Simulation summary

tetragonal BeMn3Te4 (P-4m2), +0.75% axial strain in the [110] direction by PBEsol => m_h* (harmonic average over directions) 0.699 m_0, maximum site-projected spin moment 4.090 μ_B, total energy per atom referenced to zero strain 0.111 meV/atom, uniaxial stress (+ tensile, − compressive) 0.190 GPa
triclinic CuMnO2 (P-1), +2% strain along [100], no Poisson relaxation by r2SCAN => m_h* (harmonic average over directions) 2.257 m_0, maximum site-projected spin moment 3.724 μ_B, uniaxial stress (+ tensile, − compressive) 4.977 GPa [measured: unstrained CuMnO2 (triclinic, magnetically ordered, P-1): ordered moment = 3.05 μB (powder, for Mn, earlier neutron diffraction)]
Bi2Sb2STe5 (R3m) by r²SCAN+D3(BJ) => m_h* (harmonic average over directions) 0.308 m_0
triclinic C7H5NO5 (P-1), (100) plane strained biaxially by -1.6% by r²SCAN+rVV10 (remark: doubtful) => m_h* (harmonic average over directions) 3.662 m_0